Computed values

Formula; Symmetry; System; Functional; Remark; Result; experimental value
trigonal PbHgZn2Se4; P3m1, no. 156; -; DFT-r2SCAN; -; average electron effective mass 0.61 m₀; -
tetragonal Hf2RhAu3; P4mm, no. 99; -; PET-MAD-S 1.6 (machine-learned potential); -; lowest optical-branch frequency at the BZ center (negative for an imaginary mode) 66.09 1/cm; -
Be4Zn2Se5Te; P3m1; -0.5% biaxial strain in the (0001) plane; PBEsol0; -; computed direct gap Eg,dir 3.466 eV; -
Pt7Co; I4/mmm; -; DFT-PBEsol; not the ground state; "mean density of states in a window of roughly ±0.4 eV centred on EF 1.458 states/eV per atom; maximum site-projected spin moment 2.036 μ_B"; -
H-type La2Si2O7; P-1, no. 2; uniaxially strained by -1.5% along [010]; DFT-r2SCAN; -; "lowest optical-branch frequency at the BZ center (negative for an imaginary mode) 52.42 1/cm; ⟨ε∞⟩ 3.475; zero-frequency electronic refractive index (directional average) 1.864"; unstrained La2Si2O7 (phase not stated): refractive index = 1.762 (at 589 nm, greatest principal value)
cubic MgAuSb; F-43m, no. 216; under biaxial strain of +2% in the (001) plane, other dimensions fixed; DFT-PBEsol; -; "mean density of states in a window of roughly ±0.2 eV centred on EF 0.194 states/eV per atom; average Fermi velocity 7.142 10⁵ m/s; energy difference ΔE with respect to the unstrained lattice 9.042 meV per atom; average in-plane stress (σxx + σyy)/2 (tensile > 0) 3.051 GPa"; -
trigonal Ti5Mo4; P-3m1, no. 164; under biaxial strain of +2.4% in the (10-10) plane, other dimensions fixed; DFT-r2SCAN; doubtful; energy difference ΔE with respect to the unstrained lattice 20.15 meV per atom; -
ScBiO4; Cmmm; -0.5% biaxial strain in the (010) plane; DFT-r2SCAN; -; volume per atom 12.9 A^3/atom; -
tetragonal CuBGeS4; I-4, no. 82; -; DFT-PBEsol; -; "VRH shear modulus G 37.26 GPa; VRH-averaged elastic modulus E 94.49 GPa; C11 102.7 GPa; C12 33.97 GPa; C13 60.23 GPa"; -
monoclinic ScInGaAlAs4; Pm, no. 6; -; DFT-PBEsol; -; volume per atom 25.4 A^3/atom; -
CaCrMnP2; I-4m2; -; DFT-PBEsol; -; volume per atom 14.8 A^3/atom; -
cubic Cs2PoI6; Fm-3m, no. 225; +1.5% isotropic strain within the (110) plane; r2SCAN+D3(BJ); -; "energy difference ΔE with respect to the unstrained lattice 1.548 meV per atom; average in-plane stress (σxx + σyy)/2 (tensile > 0) 0.347 GPa"; -
rhombohedral Ga4Al3N7; R3m, no. 160; -; PET-OMAD-S (machine-learned potential); -; lowest optical-branch frequency at the BZ center (negative for an imaginary mode) 83.51 1/cm; -
SrPdCoAl5; Imm2; -; r2SCAN+rVV10; -; volume per atom 18.0 A^3/atom; -
tetragonal In4Al2Sb3As3; P-4m2, no. 115; under biaxial strain of +2.4% in the (001) plane, other dimensions fixed; DFT-PBEsol; doubtful; extinction coefficient k at 589 nm 1.422; -
hexagonal close-packed Ar; -; at 2 gigapascals; r2SCAN+D3(BJ); -; average electron effective mass 0.50 m₀; Ar (solid, Fm-3m) at ambient pressure: electron mass = 0.45 m_e (from Wannier series of methyl iodide impurity, impurity absorption spectra)
MgSc2Se4; I-4; -; DFT-r2SCAN; -; elastic Debye temperature θD 180.4 K; -
orthorhombic CaLaNi2Si4; Amm2, no. 38; -; PET-OMat-S (machine-learned potential); -; volume per atom 17.5 A^3/atom; -
Ge2Bi2Se5; -; sheet, -0.5% biaxial strain in its plane; sX-LDA; -; electron affinity χ 5.07 eV; -
monoclinic C8H20Cl4Se2Sn; P21/c, no. 14; at 2 gigapascals; SG4; -; computed band gap 2.69 eV; -
TiMnCoGa; F-43m; -; DFT (LDA); -; "mean density of states in a window of roughly ±0.2 eV centred on EF 1.048 states/eV per atom; average Fermi velocity 1.418 10⁵ m/s; degree of spin polarisation around EF -84.64 %; VRH shear modulus G 104.9 GPa; VRH-averaged elastic modulus E 272.1 GPa; C11 331.1 GPa"; -
orthorhombic ScSi; Pnma, no. 62; -; r2SCAN+SOC; -; volume per atom 18.1 A^3/atom; -
tetragonal MnCu3Al2; P4/mmm, no. 123; -; MACE-MPA-0 (machine-learned potential); not the ground state; volume per atom 13.0 A^3/atom; -
MgAl2O4; Cmcm; +3.6% biaxial strain in the (001) plane; mBJ; -; computed band gap 6.29 eV; -
Ga6NP4As; P3m1; -; optB88-vdW; doubtful: it includes the strain energy of another functional's geometry; ΔEf -0.30 eV/atom; -
orthorhombic CoGa2O6; Pnnm, no. 58; non-spin-polarized; optB88-vdW; -; mean density of states in a window of roughly ±0.4 eV centred on EF 0.897 states/eV per atom; -
trigonal In6AsN5; P31m, no. 157; -; DFT-r2SCAN; -; bulk modulus B 119 GPa; -
rhombohedral CaCuAl4Ge2; R-3m, no. 166; -; OFR2; -; computed band gap 0.00 eV; -
hexagonal Fe6CoNi; P-6m2, no. 187; -; SCAN; -; "mean density of states in a window of roughly ±0.2 eV centred on EF 1.045 states/eV per atom; maximum site-projected spin moment 2.778 μ_B"; -
hexagonal TaN; P63/mmc, no. 194; keeping the HfN lattice; DFT-PBEsol; doubtful; average Fermi velocity 5.295 10⁵ m/s; -
CoCl2; P-3m1; -; rev-vdW-DF2; doubtful: the gap is so narrow that the bands may be crossed or inverted; computed band gap 0.09 eV; CoCl2 (R-3m): optical gap = 3.35 eV (single crystal, charge-transfer absorption edge)
monoclinic Ta2WO8; Cm, no. 8; -; DFT-PBEsol; -; mean density of states in a window of roughly ±0.4 eV centred on EF 0.068 states/eV per atom; -